[r2SCAN + spin-orbit coupling] Y3Ag3TiS8 [R-3m], electrons (remark: The undoped crystal's own electrons and holes change the coefficient by 10 μV/K or more up to 10¹⁸ per cm³ at 600 K and up to 10¹⁹ at 900 K, and the second set's often at heavier doping and lower temperature too. Those values, of which some even have their sign reversed, hang on the gap, and on giving electrons and holes the same relaxation time. r2SCAN usually makes a gap too narrow. HSE06 gives these bands a gap of 1.70 eV): Seebeck coefficient at 900 K and a carrier concentration of 1e+18 cm⁻³ = 394 μV/K, Seebeck coefficient at 900 K and a carrier concentration of 1e+19 cm⁻³ = -130 μV/K, Seebeck coefficient at 900 K and a carrier concentration of 1e+20 cm⁻³ = -401 μV/K, Seebeck coefficient at 900 K and a carrier concentration of 1e+21 cm⁻³ = -210 μV/K
[r²SCAN] InGa7O12 [P-1]: single-axis rms displacement u_rms (In, 298 K) = 0.066 angstrom, single-axis rms displacement u_rms (Ga, 298 K) = 0.065 angstrom, single-axis rms displacement u_rms (O, 298 K) = 0.074 angstrom
[r²SCAN] CNAS (Ca3Al3NbSi2O14) (remark: signs depend on the cell's orientation): Pockels tensor component r11 (electronic part) = 0.34 pm/V, Pockels tensor component r41 (electronic part) = 0.00 pm/V
[r2SCAN+U] Fe2TiO5 [C2/c], at 300 K: lattice thermal conductivity along the a axis within a single 100 nm grain = 3.4 W m⁻¹ K⁻¹, b-axis lattice thermal conductivity of a single 100 nm grain = 3.9 W m⁻¹ K⁻¹, lattice thermal conductivity along the c axis within a single 100 nm grain = 4.2 W m⁻¹ K⁻¹
[r2SCAN+rVV10] LiReO2F4 [P-42_1m]: pressure shift rate of the highest-frequency vibrational mode = 3.2 cm-1/GPa, Gruneisen parameter of the highest phonon mode = 0.10, minimum of −∂ln ω_i/∂ln V over modes with ω_i ≥ 50 cm-1 = -0.01, elastic bulk modulus = 33 GPa
[r²SCAN] V5RhSi2 [P-4m2]: (1/ρ)(dρ/dT) at 300 K = 0.40 % per K, electrical resistivity at 77 K = 3.4 uOhm cm, 300 K resistivity of a 8 nm line along the most conductive of the three axes = 54 uOhm cm, 300 K current-weighted mean free path of conduction electrons = 2.8 nm, Drude relaxation time at 300 K = 7.8 fs, carrier thermal conductivity at 300 K according to the Wiedemann–Franz law = 17 W m⁻¹ K⁻¹
[r²SCAN] Li2AlO(BO3) [P21/c]: α_e = 2.18, polaron binding energy E_pol (electron) = 196 meV, conduction-band polaron mass = 0.88 m_e, effective LO phonon energy ħω_LO = 87 meV
[HSE06] FeAlF6 [R-3]: ε_∞ = 2.20, RI = 1.48, birefringence δ = 0.009, R (below E_g) = 0.038, electronic part of the polarisability (α_el) = 6.36 Å³ per formula unit
[HSE06] ErAgGe [P-62m], hole transport: max. power factor/τ (T = 300 K) = 4.5 ×10¹⁰ W/(m K² s), max. power factor/τ (T = 600 K) = 12 ×10¹⁰ W/(m K² s), max. power factor/τ (T = 900 K) = 19 ×10¹⁰ W/(m K² s)
[r²SCAN] AlB2-type BaGa2: percentage change in lattice constant a for a volume change of 1% = 0.30, percent expansion of the c axis for 1% volume expansion = 0.39
[r²SCAN] CsAsF4 [P2_1]: refractive index n for polarisation along θ = 32° from z, φ = 180° from x = 1.440, refractive index for polarisation parallel to the b-axis = 1.462, refractive index n for polarisation along θ = 58° from z, φ = 0° from x = 1.502
[r2SCAN + spin-orbit coupling] HfBe5 [P6/mmm], conduction-band electrons (remark: The undoped crystal's own electrons and holes change the coefficient by 10 μV/K or more up to 10²¹ per cm³ at 300 K, up to 10²¹ at 600 K and up to 10²¹ at 900 K, and the second set's often at heavier doping and lower temperature too. Those values, of which some even have their sign reversed, hang on the overlap, and on giving electrons and holes the same relaxation time. HSE06 gives these bands no gap): Seebeck coefficient at 600 K and a carrier concentration of 1e+18 cm⁻³ = 16 μV/K, Seebeck coefficient at 600 K and a carrier concentration of 1e+19 cm⁻³ = 16 μV/K, Seebeck coefficient at 600 K and a carrier concentration of 1e+20 cm⁻³ = 16 μV/K, Seebeck coefficient at 600 K and a carrier concentration of 1e+21 cm⁻³ = 13 μV/K
[r²SCAN] BaZn2(BO3)2 [P2_12_12_1]: V/N = 12.6 A^3/atom [lab value: volume 12.63 Å³/atom (diffraction)]
[r²SCAN] K2Ti2O5 [C2/m] (remark: has imaginary modes): ε_∞ = 3.35, RI = 1.83, birefringence δ = 0.115, R (below E_g) = 0.086, electronic part of the polarisability (α_el) = 14.7 Å³ per formula unit, maximum polar-mode LO frequency ω_LO = 937 cm-1
[r²SCAN] SrLaTa2O3N3 [P1] (remark: signs depend on the cell's orientation): piezoelectric modulus d11 = 9.4 pC/N, piezoelectric modulus d12 = 4.9 pC/N, piezoelectric modulus d13 = -22.0 pC/N, piezoelectric modulus d14 = 5.9 pC/N, piezoelectric modulus d15 = 17.1 pC/N, piezoelectric modulus d16 = 15.2 pC/N
[r2SCAN + spin-orbit coupling] Sr2NbO3N [Cmcm], electrons (remark: The undoped crystal's own electrons and holes change the coefficient by 10 μV/K or more up to 10¹⁸ per cm³ at 900 K, and the second set's often at heavier doping and lower temperature too. Those values hang on the gap, and on giving electrons and holes the same relaxation time. r2SCAN usually makes a gap too narrow. HSE06 gives these bands a gap of 1.52 eV): Seebeck coefficient at 300 K and a carrier concentration of 1e+18 cm⁻³ = -477 μV/K, Seebeck coefficient at 300 K and a carrier concentration of 1e+19 cm⁻³ = -279 μV/K, Seebeck coefficient at 300 K and a carrier concentration of 1e+20 cm⁻³ = -91 μV/K